Computed values

## monoclinic Cu<sub>2</sub>S<sub>3</sub>Sn
r2SCAN meta-GGA results
cell volume per atom: 20.0 Å^3/atom
measured: volume = 20.06 Å³/atom (293 K, diffraction)

## orthorhombic PSi
r2SCAN+D4 results
cell parameter a: 3.514 Å
cell parameter along the b axis: 20.482 Å
lattice constant c: 13.855 Å
measured: a = 3.526, b = 20.563, c = 13.666 Å (single crystal, 293 K, single-crystal X-ray diffraction, on the paper's own axes)

## NiPS<sub>3</sub> (No. 12)
HSE06+D3 results
remark: D3 may have made this false; in its own antiferromagnetic order
magnetic moment per atom: 0.00 μ_B/atom

## K3CdB5O10 (P21/c)
BLYP results
remark: it relaxed far from the starting structure
cell volume per atom: 15.5 Å^3/atom
measured: volume = 13.75 Å³/atom (296 K, diffraction)

## Eu (Im-3m)
r2SCANh results
cell volume per atom: 46.1 Å^3/atom

## RbSb (P212121), on the r2SCAN+rVV10 structure
G0W0@PBE results
calculated smallest valence-to-conduction band separation at the same k-point: 1.24 eV
measured: band gap = 0.88 eV

## L12 HfRh<sub>3</sub>
r2SCAN+rVV10, corrected for spin-orbit coupling results
enthalpy of formation: -0.78 eV atom⁻¹

## braunite Mn<sub>7</sub>O<sub>12</sub>Si
revPBE+D3 results
remark: D3 may have made this false
cell volume per atom: 10.7 Å^3/atom
measured: volume = 10.19 Å³/atom (diffraction)

## zircon-type LuO<sub>4</sub>P
vdW-DF-cx results
second-order elastic constant C<sub>33</sub>: 379 GPa
second-order elastic constant C<sub>44</sub>: 82.6 GPa
second-order elastic constant C<sub>66</sub>: 22.2 GPa
measured: C33 = 382 GPa (Brillouin scattering), C44 = 84.6 GPa (Brillouin scattering), C66 = 21.7 GPa (Brillouin scattering)

## NiSbY (No. 216)
RPBE results
cell volume per atom: 22.1 Å^3/atom
measured: volume = 20.96 Å³/atom (diffraction)

## chalcopyrite AgFeSe2 (I-42d)
r2SCAN+rVV10 results
cohesive energy E<sub>coh</sub>: 3.66 eV atom⁻¹

## Cr<sub>2</sub>Se<sub>4</sub>Zn (No. 227)
MS2 results
enthalpy of formation: -0.77 eV atom⁻¹